Relaxed structures from a DFT study of Bi on Ti's site in Pb2ZrTiO6 (R3m)

They can include metastable forms and reference structures, such as a clean host or a free molecule. Learned potentials proposed many of the starting structures, and made any amorphous part.

A periodic cell (1 Bi, 78 O, 26 Pb, 12 Ti and 13 Zr atoms, charge +1), relaxed in r2SCAN:
130
Lattice="11.4679 -3.3105 4.7477 8.6009 1.6552 -9.4954 2.867 8.2762 9.4954" pbc="T T T"
O 10.088 2.239 -7.681
Bi 8.585 1.646 -6.352
O 9.989 0.562 -5.29
O 15.704 0.723 -5.327
O 6.954 0.925 -5.313
O 12.856 0.886 -5.312
O 8.78 3.396 -5.276
Pb 11.497 3.354 -4.783
Zr 11.479 -0.012 -3.858
Zr 17.13 0.016 -3.901
Zr 8.588 4.982 -3.852
O 18.799 -0.663 -2.959
O 15.746 -1.009 -2.851
O 13.038 -0.81 -2.858
O 11.334 1.741 -2.872
O 5.564 1.757 -2.869
O 17.044 1.758 -2.876
O 7.131 3.99 -2.867
O 12.892 3.951 -2.868
O 10.198 4.223 -2.866
Pb 14.312 1.714 -2.453
Pb 11.439 6.637 -2.473
Pb 8.586 1.635 -2.437
Ti 14.32 -1.645 -1.494
Ti 5.72 3.288 -1.512
Ti 11.442 3.301 -1.511
Ti 17.188 3.304 -1.503
O 2.981 0.013 -0.602
O 8.692 0.001 -0.585
O 7.102 2.389 -0.581
O 12.827 2.377 -0.567
O 18.562 2.409 -0.551
O 4.232 2.595 -0.568
O 9.967 2.568 -0.581
O 15.693 2.574 -0.575
O 11.581 4.947 -0.564
O 17.276 4.966 -0.572
O 9.994 7.353 -0.603
O 12.83 7.552 -0.562
O 14.443 -0.022 -0.539
Pb 5.734 -0.052 -0.06
Pb 14.348 4.967 -0.056
Pb 11.449 0.019 -0.047
Pb 17.141 0.031 -0.032
Pb 8.536 4.937 -0.049
Zr 2.895 1.651 0.843
Zr 11.443 6.54 0.847
Zr 8.572 1.639 0.872
Zr 14.3 1.659 0.873
Zr 17.221 6.586 0.863
O 11.211 8.347 1.769
O 11.352 -1.561 1.889
O 7.142 0.651 1.88
O 12.86 0.691 1.883
O 4.461 0.884 1.869
O 10.181 0.901 1.86
O 15.909 0.92 1.875
O 2.728 3.381 1.885
O 8.459 3.395 1.867
O 14.231 3.42 1.871
O 19.949 3.422 1.886
O 9.973 5.623 1.87
O 15.717 5.684 1.872
O 7.274 5.831 1.885
O 13.027 5.857 1.9
O 18.782 5.852 1.902
Pb 8.572 -1.678 2.28
Pb 14.298 -1.664 2.28
Pb 11.408 3.245 2.298
Pb 17.141 3.248 2.293
Pb 5.715 3.281 2.302
Pb 14.458 8.127 2.263
Pb 8.424 8.186 2.264
Ti 5.707 -0.005 3.239
Ti 14.308 4.935 3.247
Ti 8.579 4.956 3.247
Ti 11.442 -0.024 3.252
Ti 20.032 4.941 3.251
O 12.839 -0.907 4.18
O 9.949 -0.721 4.156
O 5.818 1.636 4.187
O 11.555 1.648 4.183
O 17.31 1.644 4.174
O 4.218 4.031 4.191
O 9.965 4.031 4.174
O 15.721 4.028 4.158
O 7.099 4.199 4.176
O 12.852 4.216 4.202
O 18.596 4.219 4.219
O 8.663 6.59 4.193
O 14.492 6.576 4.2
O 20.21 6.615 4.181
Pb 14.266 1.616 4.695
Pb 8.574 1.657 4.688
Pb 5.716 6.63 4.699
Pb 11.448 6.589 4.718
Pb 17.153 6.563 4.695
Zr 5.732 3.325 5.627
Zr 11.444 3.319 5.615
Zr 17.148 3.272 5.614
Zr 8.558 8.263 5.639
O 9.999 2.312 6.629
O 15.699 2.319 6.631
O 7.299 2.537 6.626
O 12.986 2.478 6.624
O 17.075 5.036 6.615
O 5.605 5.058 6.643
O 11.316 5.055 6.636
O 7.123 7.272 6.63
O 12.884 7.252 6.629
O 4.426 7.509 6.625
O 10.168 7.51 6.615
Pb 11.471 0.161 7.016
Pb 8.569 4.968 7.044
Pb 14.339 5.005 7.037
Ti 14.326 1.661 7.993
Ti 5.717 6.615 8
Ti 11.46 6.612 7.989
O 12.823 0.965 8.945
O 14.417 3.309 8.922
O 18.511 5.644 8.943
O 7.101 5.714 8.942
O 12.825 5.702 8.934
O 9.967 5.896 8.93
O 15.687 5.88 8.91
Pb 11.503 3.298 9.446
Zr 14.323 4.973 10.347
O 12.885 3.991 11.374
O 8.468 6.703 11.362
Pb 14.25 4.89 13.991

A periodic cell (78 O, 26 Pb, 13 Ti and 13 Zr atoms), relaxed in r2SCAN:
130
Lattice="11.4679 -3.3105 4.7477 8.6009 1.6552 -9.4954 2.867 8.2762 9.4954" pbc="T T T"
O 9.993 2.368 -7.609
Ti 8.608 1.655 -6.245
O 15.734 0.742 -5.319
O 9.997 0.756 -5.313
O 7.131 0.888 -5.32
O 12.868 0.889 -5.313
O 8.672 3.307 -5.31
Pb 11.479 3.317 -4.781
Zr 11.473 0.004 -3.867
Zr 17.202 -0.003 -3.862
Zr 8.614 4.968 -3.866
O 15.733 -0.982 -2.872
O 13.028 -0.812 -2.869
O 18.76 -0.81 -2.867
O 11.378 1.748 -2.862
O 17.105 1.749 -2.863
O 5.644 1.767 -2.872
O 7.141 4.019 -2.868
O 12.88 3.992 -2.87
O 10.184 4.17 -2.871
Pb 8.619 1.655 -2.436
Pb 14.333 1.693 -2.445
Pb 11.469 6.66 -2.435
Ti 14.341 -1.642 -1.498
Ti 5.736 3.297 -1.497
Ti 11.471 3.319 -1.494
Ti 17.211 3.319 -1.499
O 2.961 0.004 -0.565
O 8.695 0.004 -0.568
O 14.429 -0.002 -0.564
O 7.138 2.422 -0.567
O 12.867 2.411 -0.56
O 18.594 2.41 -0.563
O 4.262 2.563 -0.57
O 10.003 2.553 -0.567
O 15.731 2.564 -0.571
O 11.56 4.97 -0.569
O 17.295 4.973 -0.568
O 10.009 7.387 -0.565
O 12.868 7.522 -0.57
Pb 5.731 -0.026 -0.033
Pb 11.471 0.022 -0.035
Pb 17.224 0.015 -0.033
Pb 8.586 4.957 -0.031
Pb 14.342 4.968 -0.035
Zr 2.868 1.64 0.884
Zr 8.597 1.65 0.881
Zr 14.341 1.655 0.877
Zr 11.466 6.613 0.884
Zr 17.206 6.605 0.883
O 11.382 -1.547 1.883
O 7.135 0.691 1.882
O 12.878 0.697 1.877
O 4.439 0.866 1.889
O 10.185 0.882 1.877
O 15.924 0.888 1.876
O 2.779 3.407 1.868
O 8.515 3.411 1.873
O 14.263 3.412 1.88
O 19.99 3.413 1.88
O 9.996 5.669 1.888
O 15.725 5.679 1.88
O 7.303 5.826 1.878
O 13.044 5.828 1.877
O 18.793 5.848 1.881
O 11.392 8.371 1.878
Pb 8.587 -1.681 2.316
Pb 14.314 -1.655 2.312
Pb 5.718 3.292 2.314
Pb 11.446 3.293 2.315
Pb 17.181 3.26 2.309
Pb 14.336 8.243 2.31
Pb 8.595 8.274 2.309
Ti 5.738 -0.007 3.253
Ti 11.464 -0.004 3.252
Ti 8.6 4.966 3.252
Ti 14.331 4.952 3.252
Ti 20.063 4.957 3.253
O 12.872 -0.889 4.177
O 10 -0.749 4.191
O 5.824 1.645 4.187
O 11.567 1.657 4.18
O 17.298 1.659 4.18
O 4.257 4.049 4.179
O 9.994 4.059 4.18
O 15.736 4.071 4.18
O 7.125 4.207 4.18
O 12.864 4.211 4.187
O 18.611 4.215 4.193
O 8.683 6.615 4.188
O 14.418 6.62 4.179
O 20.17 6.623 4.178
Pb 14.31 1.632 4.709
Pb 8.597 1.654 4.714
Pb 5.759 6.647 4.708
Pb 11.48 6.626 4.72
Pb 17.196 6.611 4.711
Zr 5.74 3.321 5.628
Zr 11.473 3.312 5.633
Zr 17.198 3.306 5.628
Zr 8.613 8.288 5.626
O 10 2.342 6.622
O 15.728 2.353 6.633
O 7.303 2.514 6.624
O 13.031 2.499 6.63
O 5.643 5.072 6.627
O 11.371 5.064 6.629
O 17.098 5.059 6.624
O 7.141 7.319 6.622
O 12.867 7.314 6.625
O 4.447 7.499 6.625
O 10.169 7.487 6.628
Pb 11.485 0.005 7.06
Pb 8.617 4.991 7.055
Pb 14.367 4.971 7.06
Ti 14.344 1.661 7.995
Ti 5.74 6.623 7.996
Ti 11.476 6.62 7.999
O 12.862 0.894 8.922
O 14.416 3.305 8.932
O 7.135 5.732 8.926
O 12.864 5.724 8.931
O 18.596 5.713 8.923
O 9.994 5.879 8.932
O 15.732 5.859 8.924
Pb 11.49 3.308 9.461
Zr 14.342 4.976 10.374
O 12.886 3.998 11.37
O 8.511 6.72 11.364
Pb 14.319 4.949 14.219

A periodic cell (1 Bi, 36 O, 12 Pb, 5 Ti and 6 Zr atoms, charge -1), relaxed in r2SCAN with forces of up to 0.10 eV/Å left:
60
Lattice="5.7339 -6.621 -4.7477 -2.867 8.2762 -4.7477 5.7339 6.621 4.7477" pbc="T T T"
O 4.23 2.384 -7.992
Bi 3.017 1.715 -6.226
O 2.403 3.687 -5.279
O 7.09 5.67 -5.285
O 4.261 5.85 -5.29
O 6.017 -1.806 -5.157
O 4.347 0.221 -5.214
O 1.382 6.079 -5.101
Pb 2.952 -1.653 -4.797
Pb 0.122 3.276 -4.808
Pb 5.982 3.366 -4.808
Zr 8.709 4.933 -3.886
Zr 5.806 -0.007 -3.841
Zr 2.937 5.009 -3.84
O 7.153 8.977 -2.989
O 7.408 -0.859 -2.868
O 7.086 4.049 -2.91
O 8.354 6.622 -2.904
O 1.512 9.06 -2.883
O 4.39 -1.047 -2.777
O 5.791 1.723 -2.846
O 4.374 4.039 -2.846
O 1.292 4.221 -2.842
O 2.787 6.739 -2.767
O 2.995 -3.279 -2.704
O 4.24 9.028 -2.734
Pb 5.557 -3.186 -2.511
Pb 2.89 1.667 -2.46
Pb 0.215 6.5 -2.472
Pb 5.917 6.685 -2.535
Pb 8.614 1.675 -2.413
Ti 2.864 -1.629 -1.477
Ti 8.565 -1.643 -1.491
Ti 0.047 3.304 -1.477
Ti 5.758 3.347 -1.52
Ti 2.919 8.245 -1.469
O 2.993 0.111 -0.715
O 1.587 2.484 -0.702
O 8.634 0 -0.553
O 4.385 2.476 -0.58
O 7.225 2.494 -0.575
O 1.371 7.463 -0.565
O 6.889 7.497 -0.578
O 10.134 2.446 -0.473
O 5.774 4.946 -0.545
O 2.719 9.92 -0.517
O 4.276 12.49 -0.523
O 4.144 7.414 -0.372
Pb 5.584 -0.047 -0.082
Pb 2.844 4.959 -0.083
Zr 2.918 1.689 0.807
Zr 8.501 1.677 0.905
Zr 5.734 6.599 0.889
O 7.364 5.779 1.837
O 2.923 3.399 1.879
O 5.783 8.377 1.901
O 4.351 5.638 2.008
O 4.341 10.749 2.071
Pb 5.546 3.372 2.295
Pb 5.603 6.676 4.583

A periodic cell (1 Bi, 36 O, 12 Pb, 5 Ti and 6 Zr atoms, atomic moments summing to 0.9 μB), relaxed in r2SCAN with forces of up to 0.25 eV/Å left:
60
Lattice="5.7339 -6.621 -4.7477 -2.867 8.2762 -4.7477 5.7339 6.621 4.7477" pbc="T T T"
O 4.253 2.447 -7.773
Bi 2.872 1.656 -6.283
O 5.828 -1.705 -5.26
O 4.495 0.663 -5.3
O 2.866 3.565 -5.317
O 7.154 5.735 -5.317
O 1.439 5.904 -5.242
O 4.303 5.894 -5.245
Pb 2.912 -1.695 -4.744
Pb 5.778 3.366 -4.749
Zr 8.612 4.93 -3.89
Zr 5.781 0.019 -3.826
Zr 2.873 4.98 -3.842
O 8.62 6.698 -3.022
O 7.232 9.064 -3.025
O 4.253 -0.911 -2.851
O 5.746 1.77 -2.852
O 1.34 4.101 -2.858
O 7.27 -0.92 -2.834
O 4.409 4.122 -2.848
O 7.092 4.082 -2.848
O 2.871 6.742 -2.828
O 1.523 9.039 -2.842
O 4.237 9.033 -2.824
Pb 5.775 -3.164 -2.451
Pb 2.868 1.634 -2.393
Pb 8.647 1.68 -2.428
Pb 0.092 6.552 -2.429
Pb 5.617 6.598 -2.428
Ti 2.88 -1.661 -1.482
Ti 8.613 -1.644 -1.474
Ti 0.014 3.309 -1.477
Ti 5.745 3.326 -1.487
Ti 2.867 8.268 -1.472
O 2.874 0.027 -0.614
O 8.61 0.039 -0.594
O 1.456 2.448 -0.607
O 4.306 2.455 -0.592
O 10.023 2.526 -0.561
O 6.924 7.393 -0.553
O 4.32 12.369 -0.584
O 7.171 2.509 -0.55
O 5.676 4.929 -0.52
O 1.481 7.41 -0.523
O 4.235 7.393 -0.515
O 2.867 9.921 -0.545
Pb 5.732 -0.045 -0.039
Pb 2.856 4.995 -0.035
Pb 5.718 9.925 0
Zr 2.934 1.686 0.866
Zr 8.551 1.667 0.863
Zr 5.712 6.589 0.914
O 2.841 3.399 1.903
O 8.624 3.419 1.886
O 4.205 5.704 1.921
O 7.258 5.734 1.89
O 5.687 8.366 1.897
O 4.397 10.724 1.903
Pb 5.743 3.337 2.333
Pb 5.757 6.66 4.619

A periodic cell (1 Bi, 36 O, 12 Pb, 5 Ti and 6 Zr atoms, charge +1), relaxed in HSE06 with forces of up to 0.15 eV/Å left:
60
Lattice="5.7339 -6.621 -4.7477 -2.867 8.2762 -4.7477 5.7339 6.621 4.7477" pbc="T T T"
O 4.228 2.441 -7.702
Bi 2.869 1.657 -6.337
O 5.768 -1.682 -5.298
O 4.384 0.783 -5.299
O 2.877 3.405 -5.296
O 1.428 5.845 -5.293
O 4.307 5.845 -5.293
O 7.162 5.789 -5.318
Pb 2.885 -1.691 -4.723
Pb 5.77 3.34 -4.727
Zr 8.604 4.936 -3.878
Zr 2.869 4.963 -3.864
Zr 5.757 0.025 -3.847
O 4.246 -0.911 -2.868
O 7.239 -0.902 -2.858
O 5.738 1.764 -2.863
O 1.334 4.118 -2.866
O 4.401 4.129 -2.86
O 7.087 4.086 -2.866
O 2.863 6.712 -2.856
O 8.603 6.707 -2.939
O 1.515 9.038 -2.87
O 4.217 9.038 -2.863
O 7.242 9.065 -2.944
Pb 5.754 -3.111 -2.443
Pb 2.865 1.645 -2.392
Pb 8.635 1.672 -2.417
Pb 0.15 6.544 -2.419
Pb 5.59 6.543 -2.425
Ti 2.866 -1.656 -1.471
Ti 8.615 -1.647 -1.467
Ti 0.003 3.31 -1.47
Ti 5.741 3.312 -1.478
Ti 2.87 8.284 -1.472
O 2.849 0.008 -0.6
O 8.616 0.015 -0.584
O 1.425 2.458 -0.588
O 4.302 2.47 -0.579
O 7.162 2.498 -0.555
O 10.043 2.486 -0.567
O 5.7 4.943 -0.557
O 1.465 7.428 -0.556
O 4.266 7.43 -0.56
O 7.076 7.417 -0.553
O 2.862 9.925 -0.558
O 4.308 12.404 -0.573
Pb 5.729 -0.011 -0.008
Pb 2.863 4.979 0.001
Pb 5.707 9.94 0.026
Zr 2.922 1.684 0.874
Zr 8.553 1.663 0.87
Zr 5.72 6.606 0.891
O 2.862 3.407 1.88
O 8.595 3.408 1.873
O 4.212 5.742 1.896
O 7.236 5.73 1.887
O 5.712 8.364 1.885
O 4.377 10.702 1.879
Pb 5.75 3.351 2.332
Pb 5.752 6.672 4.568

A periodic cell (1 Bi, 36 O, 12 Pb, 5 Ti and 6 Zr atoms, charge -1), relaxed in HSE06 with forces of up to 0.10 eV/Å left:
60
Lattice="5.7339 -6.621 -4.7477 -2.867 8.2762 -4.7477 5.7339 6.621 4.7477" pbc="T T T"
O 3.187 0.061 -7.788
O 4.043 2.737 -7.819
Bi 2.875 1.64 -6.219
O 2.533 3.718 -5.362
O 5.708 -1.721 -5.261
O 4.803 0.924 -5.334
O 4.358 5.795 -5.255
O 7.218 5.88 -5.296
O 1.423 6.103 -5.193
Pb 5.856 3.242 -4.744
Pb 0.013 3.413 -4.748
Pb 2.848 8.257 -4.747
Zr 8.618 4.92 -3.872
Zr 5.742 -0.034 -3.826
Zr 2.907 4.982 -3.843
O 7.002 8.735 -3.013
O 0.18 1.706 -2.868
O 5.992 1.741 -2.876
O 4.314 3.923 -2.87
O 1.287 4.214 -2.88
O 4.108 9.205 -2.856
O 3.079 -3.266 -2.814
O 7.228 -0.998 -2.84
O 4.139 -0.762 -2.85
O 7.028 4.249 -2.803
O 2.971 6.763 -2.837
O 1.364 8.901 -2.833
Pb 5.728 -3.229 -2.472
Pb 5.72 6.57 -2.47
Pb 8.562 1.585 -2.443
Pb 2.795 1.666 -2.395
Pb 0.148 6.603 -2.447
Ti 2.873 -1.65 -1.467
Ti 8.593 -1.658 -1.475
Ti -0.012 3.318 -1.474
Ti 5.702 3.3 -1.473
Ti 2.911 8.228 -1.452
O 1.547 2.6 -0.65
O 2.622 0.016 -0.616
O 8.455 0.029 -0.616
O 4.36 2.254 -0.619
O 7.058 6.857 -0.599
O 4.385 7.531 -0.566
O 4.391 12.211 -0.592
O 10.142 2.372 -0.528
O 7.217 2.613 -0.535
O 5.444 4.786 -0.472
O 1.672 7.279 -0.473
O 2.706 9.894 -0.516
Pb 8.521 4.89 0.011
Pb 2.842 4.974 -0.012
Zr 2.887 1.679 0.864
Zr 8.55 1.652 0.867
Zr 5.702 6.597 0.901
O 2.986 3.394 1.894
O 7.134 5.505 1.871
O 4.121 5.83 1.9
O 4.342 10.574 1.901
Pb 5.736 3.332 2.321
Pb 5.716 6.633 4.626
